| formula | symmetry | case | method | remark | result | measured |
|---|---|---|---|---|---|---|
| SrRuO3 | I4/mcm | +1.5% biaxial strain in the (110) plane | r²SCAN | - | mean atomic volume 12.4 Å³ per atom | unstrained SrRuO3 (Pnma): volume 12.08 Å³/atom (diffraction) |
| CuAu-I ordered InGaAs2 | P-4m2 | - | RPBE | - | mean atomic volume 27.5 Å³ per atom | - |
| Hf2ZrS6 | - | two-dimensional crystal, +2% biaxial strain in its plane | GGA-PBEsol | - | electron affinity χ 5.17 eV | - |
| Y3TlP4 | Pm-3m | - | GGA-PBEsol | without LO-TO splitting | top zone-centre optical mode 281 1/cm | - |
| MoPtS4 | P2/m | - | HSEsol | - | calculated band-gap energy 0.00 eV | - |
| Ti3MoSi8 | C222 | +0.5% biaxial strain in the (001) plane | GGA-PBEsol | - | longest Si–neighbour distance in the first coordination sphere 3.197 Å; lattice strain perpendicular to the (001) planes -0.169 % | - |
| Sc6Co2In | Immm | - | GGA-PBE | - | largest on-site spin moment 0.000 Bohr magnetons | - |
| RbAu3PI | P3m1 | +3% shear strain between [11-20] and [0001] | HSE | - | calculated band-gap energy 0.64 eV | - |
| alpha-silicon nitride | - | - | PBE+D2 | doubtful: it includes the strain energy of another functional's geometry | enthalpy of formation -1.19 eV/atom | formation enthalpy -828.9 kJ/mol (α) |
| SrPbSn2O6 | Pmn21 | - | r²SCAN | - | enthalpy of formation -2.03 eV/atom | - |
| TaWO4 | Pmn21 | - | GGA-PBE | - | mean atomic volume 11.7 Å³ per atom | - |
| wurtzite gallium(III) arsenide | - | - | PBEsol+D3(BJ) | - | isotropic aggregate VS 2.808 km/s; θD from elastic constants 329.1 K | GaAs (F-43m): transverse speed of sound 3.35 km/s (single crystal, 300 K, piezoelectrically active shear mode); GaAs (zincblende, F-43m): Debye temperature 344 K (300 K) |
| Ti3CuAl2 | P2/m | +6.75% shear strain between [001] and [010] | WC | - | DOS near EF (about ±0.4 eV) 0.960 states/eV per atom | - |
| NaLi2VF6 | P21/c | - | PBE+U | - | enthalpy of formation -3.18 eV/atom | - |
| MnCuZnAl | P4mm | - | MACE-MPA-0 (machine-learned potential) | - | elastic constant C44 90.32 GPa; Voigt-Reuss-Hill Poisson ratio ν_VRH 0.312; aggregate compressional wave velocity VP 5.334 km/s; isotropic aggregate VS 2.789 km/s; θD from elastic constants 393.2 K | - |
| Y2ScAlO6 | P4/mmm | - | SevenNet-0 (machine-learned potential) | - | enthalpy of formation -3.14 eV/atom | - |
| AgCuAs2S2 | Pmc21 | +0.8% uniaxial strain along [100] | GGA-PBEsol | - | longest Cu–neighbour distance in the first coordination sphere 2.411 Å; avg. transverse strain εT -0.273 % | - |
| selenium | P3121 | -0.75% biaxial strain in the (0001) plane | HSE | - | calculated Eg (direct) 1.105 eV | unstrained Se (P3221): smallest direct gap 1.95 eV (at an unstated temperature) |
| Cd2SSe | R3m | +1% biaxial strain in the (0001) plane | PBE+D3(BJ) | - | elastic strain energy 1.372 meV/atom; average in-plane normal stress (+ tensile, − compressive) 0.849 GPa | - |
| ZnSiN2 | R-3m | - | vdW-DF2 | - | calculated band-gap energy 1.82 eV | - |
| Ga3AlN4 | Cm | Cm order with 33% unlike pairs | GGA-PBE | - | mean atomic volume 11.5 Å³ per atom | - |
| GaAl4PAs4 | R3m | - | r²SCAN | - | mean atomic volume 22.4 Å³ per atom | - |
| AgCdN | P63/mmc | - | PBE+D3(BJ) | - | mean atomic volume 15.5 Å³ per atom | - |
| alpha-lithium nitride | - | - | GGA-PBE | without LO-TO splitting | top zone-centre optical mode 668 1/cm | - |
| Ba2SnGeF8 | P4mm | - | LDA | - | calculated band-gap energy 3.47 eV | - |
| LaCo2B2 | I4/mmm | - | GGA-PBE | doubtful: it includes the strain energy of another functional's geometry | enthalpy of formation -0.48 eV/atom | - |
| Ga2AlPAs2 | Cm | -2% biaxial strain in the (001) plane | HSE06@PBE | - | calculated Eg (direct) 2.254 eV | - |
| IrPt3Ge4 | Pm | - | PET-OMat-S (machine-learned potential) | - | K0 145 GPa | - |
| LuCoTeSe | P3m1 | - | GGA-PBEsol | - | mean atomic volume 19.9 Å³ per atom | - |
| oP10-iron tetraboride | - | +3% biaxial strain in the (010) plane | GGA-PBEsol | - | DOS near EF (about ±0.2 eV) 0.317 states/eV per atom; elastic strain energy 21.14 meV/atom; average in-plane normal stress (+ tensile, − compressive) 15.45 GPa | - |
| PtPdMg2 | C2/m | - | PET-OMAD-S (machine-learned potential) | - | lowest optical phonon frequency at Γ (imaginary shown as negative) 88.34 1/cm | - |
| Mg2ScGa3O8 | Cm | - | GGA-PBE | - | lattice constant a 17.05 Å; length of lattice vector b 3.285 Å; c 5.700 Å; calculated density 4.508 g/cm³; mean distance to the closest neighbouring atom 1.970 Å; β (conventional cell) 96.38 deg | - |